Relaxed structures from a DFT study of B on O's site in LaAlO3 (R-3c)

They can include metastable forms and reference structures, such as a clean host or a free molecule. Learned potentials proposed many of the starting structures, and made any amorphous part.

A periodic cell (Al40BLa40O119, charge -2, atomic moments summing to 0.7 μB), relaxed in r2SCAN:
200
Lattice="-2.6844 -4.6495 13.1107 8.0532 7.7492 8.7405 -13.4219 1.5498 4.3702" pbc="T T T"
O -1.332 2.236 3.227
O -2.886 0.003 3.274
La 0.125 0.002 3.278
O 1.326 2.631 3.422
Al -8.045 1.531 4.349
Al -2.675 1.55 4.368
La -2.658 -1.529 5.446
O -6.722 0.642 5.39
O -1.383 0.672 5.437
O -9.383 0.776 5.393
O -4.054 0.9 5.513
O -7.904 3.076 5.49
La -5.38 3.084 5.476
O -2.523 3.108 5.468
La -0.016 3.12 5.474
O 2.884 3.155 5.494
O 1.278 1.05 5.667
Al -5.37 0.007 6.557
Al 0 0.023 6.57
Al 2.684 4.658 6.558
O -6.655 -0.914 7.6
O -1.305 -0.919 7.577
B -10.903 1.55 7.647
La -8.177 1.551 7.645
O -5.553 1.555 7.642
La -2.699 1.555 7.649
O 1.37 3.743 7.606
O -3.991 3.75 7.608
La 5.366 6.198 7.642
O -3.987 -0.635 7.703
O -0.243 1.533 7.727
O -9.321 3.898 7.672
O -6.658 4.019 7.69
O -1.313 4.014 7.702
O 4.067 4.002 7.703
Al -2.678 -1.544 8.736
Al -5.376 3.094 8.736
Al -0.005 3.101 8.755
Al -10.758 3.195 8.808
O -1.365 -2.454 9.762
O -13.208 0.028 9.798
La -10.715 0.027 9.798
O -7.903 0.019 9.805
La -5.38 0.011 9.819
O -2.474 0.01 9.828
La 0.014 0.001 9.837
O -4.059 2.192 9.783
O 1.305 2.203 9.802
La -8.052 4.64 9.827
O -5.183 4.646 9.835
La -2.689 4.654 9.83
O 0.199 4.652 9.827
La 2.695 4.651 9.834
O -1.375 6.833 9.767
O 3.996 6.845 9.779
O 6.668 7.085 9.849
O -4.051 -2.18 9.889
O -9.389 2.319 9.901
O -6.728 2.453 9.896
O -1.384 2.493 9.917
O 1.32 7.086 9.855
Al -5.36 -3.089 10.931
Al -8.047 1.564 10.944
Al -2.684 1.556 10.93
Al 2.687 1.551 10.931
Al -5.374 6.205 10.912
Al 0.012 6.193 10.908
Al 5.384 6.203 10.926
O -5.604 7.778 11.934
O -5.568 -1.55 12.019
La -2.67 -1.553 12.023
La -13.405 -1.536 12.005
La -8.062 -1.548 12.013
O -0.185 -1.511 11.968
O -9.348 0.647 11.991
O -3.989 0.637 11.96
O 1.383 0.658 11.975
La -10.725 3.102 12.024
La -5.382 3.101 12.023
O -2.894 3.101 12.025
La 0.007 3.102 12.022
O 2.511 3.102 12.02
O -6.67 5.301 11.979
O -1.3 5.282 11.95
O 4.059 5.303 11.966
La -2.67 7.748 12.01
O -0.137 7.748 11.955
La 2.682 7.746 12.012
O -3.988 -3.717 12.083
O -10.913 -1.586 12.063
O -12.052 0.891 12.079
O -6.671 0.885 12.058
O -1.308 0.925 12.078
O -8.186 3.092 12.077
O 1.387 5.547 12.057
O -3.994 5.562 12.052
Al -10.733 -0.005 13.111
Al -5.364 -0.01 13.105
Al 0.004 -0.001 13.109
Al -8.048 4.649 13.123
Al -2.687 4.639 13.101
Al 2.692 4.653 13.109
Al -5.368 9.282 13.092
O -4.087 8.256 13.998
O -4.051 -0.923 14.128
O -1.369 3.728 14.149
O -7.866 -3.103 14.202
La -5.342 -3.115 14.218
O -2.473 -3.124 14.236
O -9.42 -0.902 14.158
O -1.377 -0.645 14.24
O -10.553 1.548 14.212
La -8.049 1.547 14.208
O -5.178 1.544 14.198
La -2.68 1.548 14.21
O 0.197 1.547 14.207
La 2.695 1.551 14.204
O 4 3.747 14.152
O -6.743 3.751 14.18
O 1.318 3.997 14.242
O -2.48 6.145 14.164
O -7.885 6.194 14.206
La -5.379 6.183 14.195
La 0.004 6.21 14.203
O 2.882 6.197 14.206
O -12.103 -0.65 14.256
O -6.737 -0.648 14.26
O -9.431 4.005 14.26
O -4.071 4 14.257
Al -2.7 7.654 15.226
Al -8.052 -1.551 15.297
Al -13.418 -1.545 15.292
Al -2.686 -1.53 15.308
Al -5.372 3.093 15.308
Al 0.016 3.092 15.294
O -4.035 6.665 16.244
O -14.736 -2.435 16.324
O -9.363 -2.44 16.344
O -2.926 0.062 16.342
O -6.678 2.157 16.331
O -1.298 2.196 16.34
O -12.038 -2.2 16.419
O -6.691 -2.203 16.445
La -10.749 -0.006 16.394
O -8.246 -0.008 16.389
La -5.38 -0.012 16.393
La 0.02 0.002 16.387
O -9.356 2.451 16.436
O -3.995 2.475 16.446
O 1.404 2.454 16.428
O -5.616 4.59 16.443
La -2.665 4.647 16.385
O -0.133 4.603 16.405
La -8.062 4.656 16.389
La 2.688 4.653 16.378
O 5.176 4.661 16.387
O -1.266 6.954 16.363
O -6.691 7.075 16.434
Al -8.052 1.541 17.477
Al -2.69 1.558 17.472
Al 2.702 1.56 17.474
Al -5.37 6.184 17.466
Al 0.012 6.179 17.469
O -6.757 0.643 18.53
O -12.1 0.659 18.511
O -1.389 0.656 18.524
O -4.061 5.3 18.539
O 1.322 5.312 18.53
La -13.402 -1.578 18.605
O -9.427 0.889 18.604
O -4.071 0.911 18.62
O 1.313 0.922 18.613
O -7.864 3.104 18.568
La -5.363 3.107 18.568
O -2.498 3.099 18.573
La 0.008 3.103 18.562
O 2.887 3.109 18.576
O -1.355 5.529 18.626
O -6.74 5.581 18.641
Al -10.73 0.022 19.671
Al -5.379 0.005 19.668
Al -8.043 4.665 19.666
Al -2.677 4.651 19.665
O -0.177 1.545 20.75
O -10.874 1.605 20.717
O -3.982 3.731 20.705
O 1.382 3.742 20.702
O -9.334 3.769 20.719
La -8.061 1.554 20.755
O -5.56 1.553 20.751
La -2.684 1.551 20.753
O -6.661 4.017 20.797
O -1.297 3.992 20.801
Al -5.365 3.1 21.84
Al 0.009 3.096 21.844
O -9.432 2.178 22.87
O -5.177 4.647 22.936
La -2.675 4.646 22.935
La -8.038 4.656 22.936
O -6.749 2.451 22.967

A periodic cell (Al40BLa40O119, atomic moments summing to 1.9 μB), relaxed in r2SCAN:
200
Lattice="-2.6844 -4.6495 13.1107 8.0532 7.7492 8.7405 -13.4219 1.5498 4.3702" pbc="T T T"
O -1.319 2.211 3.231
O -2.864 0.001 3.277
La -0.086 0.001 3.278
O 1.371 2.541 3.389
Al -8.052 1.536 4.362
Al -2.695 1.557 4.375
O -6.74 0.643 5.408
O -1.379 0.657 5.419
La -2.684 -1.553 5.469
O -9.425 0.829 5.45
O -4.061 0.9 5.51
O -7.899 3.08 5.486
La -5.375 3.096 5.467
O -2.514 3.103 5.466
La -0.018 3.124 5.48
O 2.898 3.17 5.506
O 1.307 0.993 5.581
Al -5.367 0.002 6.555
Al 0.006 0.014 6.559
Al 2.689 4.673 6.572
O -6.668 -0.904 7.601
O -1.302 -0.915 7.584
O -9.35 -0.724 7.644
B -10.903 1.549 7.648
La -8.071 1.548 7.646
O -5.548 1.551 7.644
O -3.989 3.747 7.606
O 1.379 3.744 7.609
La 5.368 6.205 7.647
O -3.988 -0.645 7.696
O -0.207 1.543 7.679
La -2.692 1.55 7.653
O -9.35 3.823 7.652
O -6.67 4.004 7.691
O -1.308 4.006 7.693
O 4.073 4.021 7.713
Al -2.679 -1.547 8.74
Al -5.369 3.097 8.739
Al -0.001 3.101 8.747
Al -10.73 3.253 8.849
O -1.37 -2.452 9.779
O -13.21 0.025 9.801
O -7.902 0.016 9.809
La -5.373 0.001 9.829
O -2.485 0.005 9.828
La 0.008 0.001 9.833
O -4.063 2.191 9.784
O 1.304 2.196 9.798
O -9.427 2.267 9.845
O -5.193 4.648 9.831
La -2.684 4.647 9.83
La 2.689 4.648 9.836
La -8.024 4.658 9.841
O 0.194 4.652 9.825
O -1.379 6.841 9.779
O 3.992 6.845 9.788
O -4.055 -2.185 9.888
La -10.719 -0.018 9.859
O -6.744 2.45 9.88
O -1.381 2.469 9.892
O 1.309 7.101 9.872
O 6.675 7.096 9.876
Al -5.36 -3.093 10.929
Al -2.683 1.549 10.926
Al -8.054 1.559 10.933
Al -5.365 6.201 10.921
Al 0.006 6.192 10.915
Al 5.365 6.192 10.924
O -1.295 5.271 11.95
O -10.915 -1.557 12.027
O -5.557 -1.552 12.021
La -2.683 -1.552 12.019
La -13.42 -1.546 12.013
La -8.054 -1.55 12.02
O -0.179 -1.542 12.006
O -9.356 0.645 11.978
O -3.988 0.636 11.965
O 1.384 0.646 11.975
La -10.734 3.106 12.048
O -8.216 3.1 12.042
La -5.375 3.093 12.018
O -2.882 3.09 12.017
La 0.005 3.094 12.016
O 2.51 3.098 12.021
O -6.666 5.297 11.982
O 4.065 5.298 11.974
La -2.678 7.743 11.988
O -0.166 7.744 11.993
La 2.68 7.749 12.015
O -5.567 7.758 11.99
O -3.984 -3.733 12.081
O -12.043 0.898 12.066
O -6.675 0.891 12.056
O -1.303 0.906 12.069
O 1.388 5.549 12.059
O -3.986 5.55 12.05
Al -10.735 -0.002 13.117
Al -5.365 -0.006 13.108
Al 0.006 0.002 13.111
Al -8.051 4.65 13.12
Al -2.679 4.622 13.092
Al 2.692 4.646 13.109
Al -5.359 9.287 13.108
O -4.052 -0.919 14.144
O -1.371 3.714 14.146
O -4.057 8.309 14.087
La -10.728 -3.101 14.201
O -7.87 -3.102 14.204
La -5.368 -3.096 14.197
O -2.473 -3.125 14.238
O -9.427 -0.904 14.158
O -1.371 -0.656 14.246
O -10.552 1.549 14.207
La -8.045 1.548 14.206
O -5.185 1.541 14.2
La -2.681 1.54 14.204
O 0.196 1.54 14.212
La 2.696 1.55 14.205
O -6.746 3.744 14.168
O 3.998 3.748 14.159
O -4.067 3.992 14.245
O 1.314 3.997 14.243
O -2.471 6.128 14.155
O -7.87 6.194 14.212
La -5.38 6.175 14.189
La 0.029 6.189 14.192
O 2.868 6.196 14.205
O -6.741 -0.652 14.253
O -12.11 -0.648 14.252
O -9.433 4.003 14.254
Al -2.674 7.593 15.187
Al -8.054 -1.551 15.297
Al -13.418 -1.549 15.289
Al -2.677 -1.544 15.306
Al -10.734 3.099 15.304
Al -5.369 3.093 15.299
Al 0.01 3.094 15.292
O -14.725 -2.445 16.342
O -9.363 -2.447 16.347
O -6.672 2.179 16.34
O -1.301 2.197 16.344
O -3.992 6.754 16.28
O -12.041 -2.197 16.43
O -6.685 -2.201 16.439
La -10.736 0 16.389
O -8.238 -0.003 16.387
La -5.376 -0.004 16.389
O -2.888 0.021 16.372
La 0.01 0.026 16.386
O -9.354 2.45 16.435
O -3.99 2.455 16.435
O 1.393 2.455 16.431
La -8.056 4.646 16.391
O -5.574 4.625 16.408
La -2.675 4.622 16.39
O -0.162 4.629 16.392
La 2.684 4.649 16.388
O 5.184 4.653 16.392
O -6.68 7.095 16.437
Al -8.051 1.545 17.48
Al -2.685 1.55 17.48
Al 2.694 1.56 17.483
Al -5.361 6.194 17.471
Al 0.004 6.19 17.471
La -13.402 -1.534 18.546
O -12.107 0.645 18.521
O -6.754 0.643 18.529
O -1.384 0.656 18.533
O -4.058 5.305 18.533
O 1.313 5.31 18.53
O -9.431 0.892 18.612
O -4.069 0.905 18.617
O 1.311 0.936 18.628
O -7.867 3.102 18.571
La -5.364 3.102 18.571
O -2.504 3.102 18.571
La 0.007 3.109 18.573
O 2.883 3.113 18.573
O -1.369 5.545 18.622
O -6.74 5.571 18.629
Al -10.735 0.009 19.674
Al -5.377 0.004 19.667
Al -2.681 4.646 19.667
Al -8.046 4.655 19.668
O -10.9 1.574 20.748
O -3.984 3.742 20.712
O 1.383 3.746 20.711
O -9.344 3.753 20.718
La -2.687 1.549 20.759
La -8.057 1.551 20.756
O -5.554 1.552 20.753
O -0.185 1.554 20.762
O -6.666 4.011 20.8
O -1.302 4.003 20.805
Al -5.367 3.099 21.842
Al 0.002 3.098 21.85
O -9.431 2.194 22.895
O -5.182 4.647 22.942
La -8.043 4.652 22.942
O -6.751 2.454 22.976

A periodic cell (Al40BLa40O119, charge +2, atomic moments summing to 0.7 μB), relaxed in r2SCAN:
200
Lattice="-2.6844 -4.6495 13.1107 8.0532 7.7492 8.7405 -13.4219 1.5498 4.3702" pbc="T T T"
La 0.011 0.009 3.249
O -2.818 -0.024 3.296
O -1.294 2.187 3.255
O 1.366 2.45 3.331
Al -2.677 1.536 4.367
Al -7.982 1.617 4.355
O 2.914 3.162 5.375
O -6.803 0.693 5.516
O -1.396 0.657 5.459
O -4.086 0.891 5.47
O 1.287 0.88 5.466
La -5.312 3.095 5.454
O -2.541 3.103 5.452
La -0.042 3.111 5.474
O -9.623 1.211 5.969
Al -5.321 -0.033 6.552
Al 0.006 -0.021 6.552
Al -2.678 4.649 6.564
Al 2.692 4.646 6.561
B -10.215 1.86 7.189
O -9.573 3.189 7.447
O -6.628 -0.913 7.647
O -1.272 -0.942 7.611
O -3.938 -0.715 7.627
O 1.421 3.686 7.59
O -3.978 3.751 7.622
O 4.096 3.96 7.646
O -5.388 1.502 7.7
La -2.678 1.531 7.653
O -0.145 1.514 7.666
O -6.717 3.887 7.655
O -1.276 3.97 7.65
O 2.504 6.155 7.721
La 5.362 6.191 7.653
La -7.798 1.431 7.767
Al -2.673 -1.573 8.726
Al 0.015 3.09 8.732
Al 8.031 7.727 8.733
Al -5.33 3.099 8.758
Al -10.8 3.167 8.872
O -1.396 -2.439 9.811
O -13.244 0.011 9.803
La -10.691 -0.011 9.843
O -7.918 0.007 9.813
O -2.535 0.014 9.798
La 0.002 -0.009 9.821
O 1.286 2.212 9.838
La -2.67 4.64 9.836
La 2.694 4.642 9.839
O -5.234 4.669 9.792
O 0.183 4.682 9.781
O 3.955 6.859 9.85
O 6.64 7.104 9.849
O -4.076 -2.184 9.871
La -5.324 -0.027 9.875
O -4.058 2.245 9.858
O -9.471 2.259 9.904
O -6.733 2.429 9.883
O -1.386 2.471 9.862
La -7.997 4.637 9.893
O -1.398 6.883 9.865
O 1.267 7.168 9.934
Al -2.667 1.556 10.928
Al -5.365 6.19 10.924
Al 5.375 6.192 10.928
Al -8.046 1.54 10.961
Al -0.005 6.198 10.951
O -3.975 -3.793 12.006
O -10.877 -1.577 12.046
La -8.04 -1.564 12.032
La -2.732 -1.544 11.982
O -0.154 -1.527 11.977
O -9.32 0.617 12.007
O -3.961 0.621 11.983
O 1.418 0.637 12.004
O -12.005 0.872 12.022
O -6.64 0.851 12.024
O -1.276 0.885 12.007
La -5.347 3.082 12.034
La 0.007 3.095 12.003
O 2.541 3.08 12.045
O -1.269 5.234 11.963
O -6.646 5.271 11.993
O 4.1 5.278 12.003
O -3.961 5.507 12.002
O 1.403 5.533 12.029
O -5.519 7.718 12.037
La -2.728 7.74 11.967
La 2.72 7.73 12.011
O -5.504 -1.587 12.064
La -10.72 3.075 12.072
O -8.172 3.061 12.08
O -2.827 3.063 12.076
O -0.258 7.725 12.216
Al -10.725 -0.012 13.11
Al -5.365 -0.003 13.125
Al 0.002 0.038 13.09
Al -8.049 4.639 13.125
Al -2.667 4.647 13.105
Al 2.699 4.641 13.111
O -2.471 6.264 14.089
La -10.735 -3.094 14.189
O -7.862 -3.069 14.156
La -5.358 -3.102 14.204
O -2.582 -3.088 14.179
O -9.446 -0.885 14.213
O -4.085 -0.867 14.211
O -12.116 -0.658 14.236
O -1.4 -0.656 14.209
La -8.034 1.548 14.218
O -10.58 1.563 14.181
O -5.196 1.588 14.163
La -2.681 1.555 14.2
O 0.131 1.57 14.165
La 2.685 1.568 14.19
O -6.757 3.783 14.22
O -1.389 3.798 14.232
O 3.97 3.758 14.21
O -9.452 4.007 14.232
O 1.3 3.993 14.235
La 0.052 6.141 14.213
O -7.904 6.213 14.177
La -5.405 6.177 14.192
O 2.824 6.21 14.176
La 5.388 6.186 14.197
O -4.105 8.376 14.21
O -6.76 -0.616 14.254
O -4.063 4.048 14.252
Al -13.424 -1.555 15.253
Al -8.04 -1.558 15.295
Al -2.707 -1.541 15.312
Al -10.728 3.099 15.304
Al -5.355 3.107 15.305
Al 0.012 3.082 15.3
Al -2.728 7.584 15.282
O -14.73 -2.451 16.344
O -9.323 -2.522 16.316
O -6.641 2.164 16.349
O -12.052 -2.246 16.441
O -6.651 -2.224 16.399
La -10.72 0.018 16.352
O -8.221 -0.039 16.446
La -5.366 0 16.391
O -2.84 -0.006 16.406
La -0.038 0.038 16.385
O -1.286 2.185 16.366
O 1.412 2.344 16.36
O -9.326 2.419 16.39
O -3.963 2.428 16.397
La -8.041 4.641 16.397
O -5.514 4.63 16.43
La -2.656 4.599 16.422
La 2.693 4.622 16.4
O 5.2 4.582 16.434
O -3.952 6.842 16.378
O -1.288 6.95 16.364
O -6.63 7.08 16.381
O -0.083 4.576 16.454
Al -2.686 1.542 17.492
Al 2.673 1.508 17.487
Al -8.037 1.555 17.486
Al -5.359 6.197 17.489
Al 0.011 6.153 17.498
La -13.572 -1.377 18.357
O -10.501 -1.471 18.458
O -7.863 3.132 18.522
O 2.847 3.121 18.507
O -12.138 0.66 18.592
O -6.757 0.672 18.577
O -1.398 0.66 18.577
O -4.078 0.9 18.607
O -9.425 0.973 18.648
O 1.282 0.95 18.641
La -5.357 3.098 18.575
O -2.525 3.109 18.553
La 0.01 3.092 18.598
O -4.072 5.31 18.576
O 1.297 5.325 18.599
O -1.382 5.537 18.621
O -6.762 5.576 18.613
Al -10.667 -0.006 19.584
Al -8.047 4.628 19.662
Al -2.676 4.637 19.676
Al 2.684 4.628 19.668
O -9.352 3.643 20.699
O -3.963 3.728 20.738
O 1.401 3.697 20.719
La -5.36 6.186 20.739
La -8.024 1.537 20.763
O -5.503 1.523 20.8
La -2.684 1.546 20.769
O -6.653 3.956 20.759
O -1.285 3.96 20.78
O -10.984 1.346 20.861
Al -5.362 3.096 21.85
Al -0.001 3.095 21.87
O -9.461 2.205 22.943
La -8.063 4.644 22.932
O -5.215 4.663 22.916
O -6.767 2.462 22.975

A periodic cell (Al40BLa40O119, charge +5), relaxed in r2SCAN:
200
Lattice="-2.6844 -4.6495 13.1107 8.0532 7.7492 8.7405 -13.4219 1.5498 4.3702" pbc="T T T"
O 1.452 2.243 3.197
O -2.776 -0.019 3.292
La -0.145 -0.019 3.294
O -1.29 2.215 3.288
Al -7.971 1.503 4.253
Al -2.693 1.545 4.378
O 2.916 3.143 5.33
O -6.814 0.693 5.497
O -1.395 0.672 5.461
O -4.091 0.874 5.466
O -8.007 3.077 5.495
La -5.273 3.094 5.472
O -2.586 3.097 5.464
La -0.058 3.113 5.492
O -12.033 0.856 5.605
O -9.476 1.31 5.895
B -9.001 2.54 6.255
Al -5.332 -0.031 6.542
Al -0.008 -0.03 6.551
Al -2.682 4.65 6.565
Al 2.694 4.65 6.556
O -9.433 3.267 7.328
O -1.297 -0.897 7.637
O -3.967 -0.725 7.636
O -0.096 1.525 7.617
O 1.424 3.693 7.576
O -3.987 3.765 7.626
O -6.728 3.911 7.65
O -1.276 3.952 7.633
O 4.089 3.957 7.632
O -6.655 -0.899 7.668
O -9.386 -0.575 7.687
O -5.393 1.511 7.692
La -2.678 1.525 7.66
O 2.523 6.162 7.713
La 5.348 6.199 7.657
La -7.731 1.29 7.976
Al -2.68 -1.572 8.725
Al 0.017 3.086 8.721
Al 7.99 7.729 8.729
Al -5.33 3.113 8.758
Al -10.76 3.173 8.833
O -9.464 2.152 9.683
O -12.09 2.322 9.726
O -1.394 -2.426 9.814
O -13.328 -0.018 9.841
O -2.58 0.003 9.818
La -0.017 -0.009 9.823
O 1.293 2.209 9.821
O -1.38 2.431 9.835
La -2.67 4.629 9.831
La 2.688 4.639 9.829
O -5.263 4.671 9.8
O 0.166 4.666 9.775
O -1.402 6.88 9.849
O -4.076 -2.215 9.867
La -10.764 -0.09 9.949
O -7.891 -0.052 9.9
La -5.274 -0.043 9.905
O -4.057 2.255 9.853
O -6.728 2.404 9.896
La -7.965 4.678 9.92
O 3.967 6.879 9.851
O 1.27 7.137 9.911
O 6.67 7.06 9.864
Al -2.669 1.562 10.927
Al 2.687 1.55 10.933
Al -5.355 6.191 10.94
Al -0.004 6.183 10.93
Al 5.36 6.174 10.922
Al -8.047 1.526 10.996
La -2.733 7.729 11.91
O -4.01 -3.847 11.991
O -10.874 -1.568 12.033
La -2.774 -1.521 11.95
O -0.15 -1.542 11.996
O -3.981 0.646 11.996
O 1.404 0.646 12.013
O -9.361 0.661 11.999
O -12.029 0.862 12.026
O -1.29 0.865 12.007
O -8.219 3.082 12.009
La -5.338 3.084 12.037
La -0.003 3.09 11.995
O 2.55 3.081 12.035
O -1.274 5.246 11.961
O -6.648 5.286 12.006
O 4.081 5.305 12.008
O -3.953 5.492 11.999
O 1.395 5.518 12.026
La 2.739 7.718 11.997
La -8.037 -1.57 12.051
O -5.48 -1.577 12.052
O -6.664 0.865 12.063
La -10.745 3.075 12.092
O -2.809 3.062 12.066
O -5.436 7.697 12.113
O -0.228 7.691 12.146
Al -10.739 -0.009 13.124
Al -5.381 0.013 13.143
Al -0.001 0.037 13.097
Al -8.065 4.637 13.117
Al 2.695 4.64 13.102
Al -2.663 4.651 13.095
O -2.717 -3.053 14.137
O -2.467 6.318 14.089
O -7.915 -3.083 14.19
La -5.389 -3.092 14.194
O -9.451 -0.877 14.206
O -4.109 -0.821 14.244
O -12.119 -0.672 14.242
O -1.425 -0.676 14.207
O -6.767 -0.648 14.243
O -10.607 1.546 14.204
La -8.039 1.55 14.232
O -5.225 1.599 14.175
La -2.692 1.562 14.189
O 0.102 1.563 14.181
La 2.679 1.6 14.179
O -6.76 3.793 14.205
O -1.395 3.815 14.22
O 3.971 3.77 14.204
O -9.456 3.979 14.212
O -4.054 4.05 14.244
O 1.298 3.971 14.226
La 0.081 6.115 14.186
O -7.931 6.202 14.179
La -5.426 6.166 14.195
O 2.79 6.202 14.186
La 5.364 6.163 14.221
Al -13.424 -1.56 15.255
Al -8.05 -1.549 15.303
Al -2.753 -1.533 15.311
Al -5.358 3.109 15.299
Al -0.01 3.101 15.295
Al -2.701 7.623 15.259
O -14.767 -2.434 16.346
La -10.745 0.041 16.325
O -9.337 -2.442 16.378
O -6.659 -2.235 16.402
O -2.759 -0.055 16.441
O -8.198 -0.018 16.42
La -5.375 0.013 16.393
La -0.049 0.089 16.378
O -6.65 2.212 16.371
O -1.305 2.216 16.373
O -9.342 2.415 16.393
O -3.965 2.397 16.385
O 1.375 2.378 16.378
La -8.047 4.638 16.398
La -2.689 4.58 16.422
O -0.142 4.649 16.403
La 2.689 4.622 16.405
O 5.225 4.596 16.418
O -5.458 4.659 16.401
O -6.661 7.043 16.388
O -3.946 6.992 16.414
O -12.054 -2.27 16.454
Al -2.689 1.532 17.498
Al 2.667 1.537 17.498
Al -8.05 1.551 17.484
Al -0.001 6.129 17.526
Al -5.375 6.197 17.496
La -13.818 -1.355 18.319
O 2.815 3.119 18.517
O -12.146 0.658 18.618
O -6.766 0.674 18.578
O -1.39 0.671 18.583
O -9.447 0.892 18.596
O -4.081 0.869 18.588
O 1.282 0.938 18.636
O -7.918 3.1 18.552
La -5.373 3.094 18.573
O -2.562 3.101 18.554
La -0.004 3.082 18.606
O -4.069 5.331 18.564
O 1.289 5.296 18.586
O -6.767 5.518 18.596
O -1.4 5.518 18.597
Al -10.666 0.134 19.663
Al -8.06 4.62 19.663
Al -2.689 4.622 19.67
Al 2.666 4.612 19.665
O -9.368 3.686 20.717
O -3.978 3.75 20.741
O 1.378 3.732 20.742
O -5.492 1.527 20.786
La -2.684 1.54 20.765
La -8.002 1.564 20.775
O -6.668 3.941 20.762
O -1.301 3.958 20.776
La -5.401 6.178 20.754
O -10.952 1.437 20.876
Al -5.364 3.094 21.842
Al -0.013 3.091 21.871
La -8.081 4.648 22.928
O -5.234 4.654 22.927
La -2.683 4.652 22.891
O -9.449 2.247 22.985
O -6.766 2.448 22.972
